Simulation summary

Within revPBE+D3, ReB4 (P63/mmc) is found to have a polycrystalline shear modulus G of 244 GPa, an isotropic Young's modulus of 588 GPa, a Poisson's ratio (polycrystalline average) of 0.203, a C11 of 613 GPa, a C12 of 136 GPa and a C13 of 122 GPa.
Experimentally, YbAs (Fm-3m) has a C11 of 250.5 GPa (NaCl structure, single crystal, Brillouin scattering) and a C12 of 147.8 GPa (NaCl structure, single crystal, Brillouin scattering). Within rVV10, YbAs (Fm-3m) is found to have a polycrystalline shear modulus G of 30.5 GPa, an isotropic Young's modulus of 78.1 GPa, a Poisson's ratio (polycrystalline average) of 0.282, a C11 of 146 GPa, a C12 of 16.5 GPa and a C13 of 16.5 GPa.
wolframite InNbO4 was studied in B3LYP, where its polycrystalline shear modulus G equals 66.6 GPa, its isotropic Young's modulus equals 177 GPa, its Poisson's ratio (polycrystalline average) equals 0.332, its C11 equals 260 GPa, its C12 equals 139 GPa and its C13 equals 146 GPa.
In the lab, Cu6Sn5 (C2/c) shows a shear modulus of 32.68 GPa (293 K, from Young's modulus and Poisson's ratio measured in compression), a Young's modulus of 112.3 GPa (nanoindentation) and a Poisson's ratio of 0.31 (ultrasonic pulse-echo). Within GGA-PBEsol, Cu6Sn5 (C2/c) is found to have a polycrystalline shear modulus G of 41.8 GPa, an isotropic Young's modulus of 110 GPa, a Poisson's ratio (polycrystalline average) of 0.311, a C11 of 163 GPa, a C12 of 68.0 GPa and a C13 of 63.6 GPa.
In the lab, Cr2O3 (R-3c) shows a shear modulus of 129 GPa, a Young's modulus of 283 GPa (bulk oxide), a Poisson's ratio of 0.276 (α-Al2O3 type (trigonal), single crystal, 293 K, Hill average, ultrasonic pulse), a C11 of 374 GPa (eskolaite, 298 K), a C12 of 148 GPa (single crystal) and a C13 of 175 GPa (single crystal). Cr2O3 (R-3c) was studied in GGA-PBE, where its polycrystalline shear modulus G equals 99.6 GPa, its isotropic Young's modulus equals 257 GPa, its Poisson's ratio (polycrystalline average) equals 0.293, its C11 equals 308 GPa, its C12 equals 129 GPa and its C13 equals 169 GPa.
In experiments on Rh (Fm-3m), the shear modulus is 147 GPa (fcc), the Young's modulus is 386.4 GPa (fcc), the Poisson's ratio is 0.27, the C11 is 412.6 GPa (single crystal, 300 K) and the C12 is 193.5 GPa (single crystal, 300 K). face-centered cubic Rh was studied in vdW-DF3-opt2, where its polycrystalline shear modulus G equals 162 GPa, its isotropic Young's modulus equals 406 GPa, its Poisson's ratio (polycrystalline average) equals 0.256, its C11 equals 439 GPa, its C12 equals 197 GPa and its C13 equals 197 GPa.
Experiment gives CeRhIn5 (P4/mmm) a C11 of 146.7 GPa (tetragonal HoCoGa5 type, single crystal, 300 K, resonant ultrasound spectroscopy), a C12 of 45.8 GPa (tetragonal HoCoGa5 type, single crystal, 300 K, resonant ultrasound spectroscopy) and a C13 of 54 GPa (tetragonal HoCoGa5 type, single crystal, 300 K, resonant ultrasound spectroscopy). CeRhIn5 (P4/mmm) was studied in r2SCAN+rVV10, where its polycrystalline shear modulus G equals 46.4 GPa, its isotropic Young's modulus equals 116 GPa, its Poisson's ratio (polycrystalline average) equals 0.253, its C11 equals 146 GPa, its C12 equals 38.4 GPa and its C13 equals 50.1 GPa.
Experiment gives TiN (Fm-3m) a shear modulus of 210 GPa (polycrystal, 298 K), a Young's modulus of 440 GPa, a Poisson's ratio of 0.22, a C11 of 625 GPa (cubic) and a C12 of 165 GPa (cubic). Within SCAN, rocksalt TiN (Fm-3m) is found to have a polycrystalline shear modulus G of 204 GPa, an isotropic Young's modulus of 499 GPa, a Poisson's ratio (polycrystalline average) of 0.224, a C11 of 634 GPa, a C12 of 136 GPa and a C13 of 136 GPa.
Within AM05, mullite-type BiMn2O5 is found to have a polycrystalline shear modulus G of 73.3 GPa, an isotropic Young's modulus of 189 GPa, a Poisson's ratio (polycrystalline average) of 0.289, a C11 of 174 GPa, a C12 of 108 GPa and a C13 of 92.5 GPa.
Experiment gives DyVO4 (I41/amd) a C11 of 242 GPa (tetragonal I4_1/amd, 298 K, Brillouin scattering) and a C12 of 50 GPa (tetragonal I4_1/amd, 298 K, Brillouin scattering). Within BEEF-vdW, DyVO4 (I41/amd) is found to have a polycrystalline shear modulus G of 49.6 GPa, an isotropic Young's modulus of 131 GPa, a Poisson's ratio (polycrystalline average) of 0.324, a C11 of 224 GPa, a C12 of 41.0 GPa and a C13 of 79.2 GPa.
When FeNi3 (Pm-3m) is measured, the C11 is 246 GPa (298 K) and the C12 is 148 GPa (298 K). Within r2SCAN+rVV10, L12 FeNi3 (Pm-3m) is found to have a polycrystalline shear modulus G of 109 GPa, an isotropic Young's modulus of 280 GPa, a Poisson's ratio (polycrystalline average) of 0.286, a C11 of 306 GPa, a C12 of 174 GPa and a C13 of 174 GPa.
Within r2SCANh, CsCl-type TmCd (Pm-3m) is found to have a polycrystalline shear modulus G of 35.6 GPa, an isotropic Young's modulus of 90.9 GPa, a Poisson's ratio (polycrystalline average) of 0.275, a C11 of 92.1 GPa, a C12 of 54.9 GPa and a C13 of 54.9 GPa.
Within vdW-DF-cx, PdH (Fm-3m) is found to have a polycrystalline shear modulus G of 44.3 GPa, an isotropic Young's modulus of 124 GPa, a Poisson's ratio (polycrystalline average) of 0.395, a C11 of 232 GPa, a C12 of 180 GPa and a C13 of 180 GPa.
When Y3Al5O12 (Ia-3d) is measured, the shear modulus is 113 GPa, the Young's modulus is 284 GPa (ceramic), the Poisson's ratio is 0.25 (single crystal, 295 K, from measured single-crystal elastic constants), the C11 is 333 GPa (cubic) and the C12 is 111 GPa (single crystal). yttrium aluminum garnet (Y3Al5O12) was studied in optB86b-vdW, where its polycrystalline shear modulus G equals 106 GPa, its isotropic Young's modulus equals 265 GPa, its Poisson's ratio (polycrystalline average) equals 0.251, its C11 equals 316 GPa, its C12 equals 108 GPa and its C13 equals 108 GPa.
Measurements on CdGeAs2 (I-42d) find a shear modulus of 29.5 GPa, a Young's modulus of 74 GPa, a Poisson's ratio of 0.32, a C11 of 98 GPa (single crystal), a C12 of 60.5 GPa (single crystal) and a C13 of 59.6 GPa (single crystal). Within MS2, chalcopyrite CdGeAs2 (I-42d) is found to have a polycrystalline shear modulus G of 30.8 GPa, an isotropic Young's modulus of 79.2 GPa, a Poisson's ratio (polycrystalline average) of 0.286, a C11 of 92.1 GPa, a C12 of 47.5 GPa and a C13 of 48.9 GPa.
YCu2 (Imma) was studied in HSE, where its polycrystalline shear modulus G equals 16.6 GPa, its isotropic Young's modulus equals 46.6 GPa, its Poisson's ratio (polycrystalline average) equals 0.400, its C11 equals 122 GPa, its C12 equals 49.8 GPa and its C13 equals 75.4 GPa.
CaIrO3 (Cmcm) was studied in r²SCAN, where its polycrystalline shear modulus G equals 81.3 GPa, its isotropic Young's modulus equals 212 GPa, its Poisson's ratio (polycrystalline average) equals 0.304, its C11 equals 419 GPa, its C13 equals 77.6 GPa and its C33 equals 357 GPa.
Experiment gives LaFe4Sb12 (Im-3) a shear modulus of 57 GPa (skutterudite, 298 K, 99% dense), a Young's modulus of 141 GPa (skutterudite, 298 K, 99% dense) and a Poisson's ratio of 0.23 (skutterudite, 298 K, 99% dense). LaFe4Sb12 (Im-3) was studied in BEEF-vdW, where its polycrystalline shear modulus G equals 55.0 GPa, its isotropic Young's modulus equals 133 GPa, its Poisson's ratio (polycrystalline average) equals 0.214, its C11 equals 178 GPa, its C12 equals 28.1 GPa and its C13 equals 28.1 GPa.
As measured, SrO (Fm-3m) has a shear modulus of 58.1 GPa (298 K), a Young's modulus of 143 GPa (cubic, polycrystal, 293 K, isotropic average from single-crystal data), a Poisson's ratio of 0.21 (cubic, polycrystal, 293 K), a C11 of 170 GPa (298 K) and a C12 of 43.5 GPa (cubic, single crystal, 300 K). Within revPBE+D3, rock-salt SrO (Fm-3m) is found to have a polycrystalline shear modulus G of 57.8 GPa, an isotropic Young's modulus of 142 GPa, a Poisson's ratio (polycrystalline average) of 0.229, a C11 of 176 GPa, a C12 of 43.1 GPa and a C13 of 43.1 GPa.
Cs2W3O9(TeO3) (P63) was studied in HSEsol, where its polycrystalline shear modulus G equals 30.0 GPa, its isotropic Young's modulus equals 76.9 GPa, its Poisson's ratio (polycrystalline average) equals 0.283, its C11 equals 170 GPa, its C12 equals 68.9 GPa and its C13 equals 29.5 GPa.
Re2P (Pnma) was studied in optB86b-vdW, where its polycrystalline shear modulus G equals 188 GPa, its isotropic Young's modulus equals 469 GPa, its Poisson's ratio (polycrystalline average) equals 0.246, its C11 equals 644 GPa, its C12 equals 208 GPa and its C13 equals 196 GPa.
Within revPBE, titanite (CaTiSiO5) (C2/c) is found to have a polycrystalline shear modulus G of 69.8 GPa, an isotropic Young's modulus of 174 GPa, a Poisson's ratio (polycrystalline average) of 0.246, a C11 of 157 GPa, a C12 of 70.0 GPa and a C13 of 55.6 GPa.
Within optB86b-vdW, Mg7Si4O14(OH)2 (C2) is found to have a polycrystalline shear modulus G of 90.2 GPa, an isotropic Young's modulus of 222 GPa and a Poisson's ratio (polycrystalline average) of 0.233.
Within rVV10, chalcopyrite CuGaS2 is found to have a polycrystalline shear modulus G of 34.1 GPa, an isotropic Young's modulus of 88.8 GPa, a Poisson's ratio (polycrystalline average) of 0.301, a C11 of 102 GPa, a C12 of 60.2 GPa and a C13 of 60.7 GPa.